Computed values

cadmium dichloride (R-3m, no. 166) (+0.75% [1-100] uniaxial strain) was studied in PET-OMat-S+D3(BJ) (machine-learned potential) (remark: without LO-TO splitting), where its maximum zone-center phonon frequency (no LO-TO splitting) equals 221 1/cm. Within HSEsol, ordered PbS0.5Se0.5 (P4/mmm, no. 123) is found to have a computed minimum direct energy gap of 0.695 eV. As measured, PbS0.5Se0.5 (alloy, Fm-3m) has a band gap of 0.33 eV (300 K). rocksalt titanium(III) nitride (Fm-3m, no. 225) (+3% biaxial strain parallel to (110)) was studied in DFT-PBE, where its electronic density of states near the Fermi level (within about 0.2 eV) equals 0.419 states/eV per atom, its ⟨v_F⟩ equals 6.995 10⁵ m/s, its E_strain equals 29.45 meV per atom and its mean in-plane stress σ_∥ (positive = tensile) equals 15.53 GPa. Within DFT-PBEsol, Ba1 Ga2 O6 Zr1 (P4/mmm, no. 123) is found to have an electron band mass of 0.61 m₀.